Calculated properties

Compound & Space group & Case & Theory & Result & measured \\
\hline
tetragonal Y2Mn3NiSi4 & P-4m2 & - & PBEsol & elastic constant C33 215.8 GPa; elastic constant C44 102.2 GPa; largest spin moment on one atom 2.018 μB; Poisson's ratio (Hill average) 0.266; longitudinal speed of sound in a polycrystal 6.690 km/s; transverse speed of sound in a polycrystal 3.780 km/s & - \\
monoclinic K2ZrTiO6 & Cm & uniaxial strain ε = -0.8% along [100] & r2SCAN & volume 13.3 Å³/atom & - \\
orthorhombic YPb2 & Cmcm & - & r2SCAN & volume 28.5 Å³/atom & volume 27.77 Å³/atom (diffraction) \\
tetragonal Tl2ZnF4 & I4/mmm & - & PET-MAD-S 1.6 (machine-learned potential) & elastic constant C11 75.73 GPa; elastic constant C12 30.80 GPa; elastic constant C13 28.97 GPa; elastic constant C33 62.51 GPa; elastic constant C44 -0.56 GPa & - \\